compound, symmetry, system, measured, functional, result
cubic WO3, -, (001) plane strained biaxially by -1%, unstrained WO3 (P21/c): volume = 13.24 Å³/atom (diffraction), PET-OMAD-S (machine-learned potential), cell volume per atom 13.5 Å³ per atom
Zn3SSeTe, "Imm2, orthorhombic", -, -, DFT-PBEsol, conduction-band effective mass 0.11 mₑ
CoNi3Si8, "C2/m, monoclinic", under uniaxial strain of +1.5% in the [010] direction, -, DFT (LDA), DOS within ~0.4 eV of EF 0.200 states/eV per atom
LaInN2, "P4/mmm, tetragonal", under 12 GPa pressure, -, DFT-r2SCAN, cell volume per atom 14.8 Å³ per atom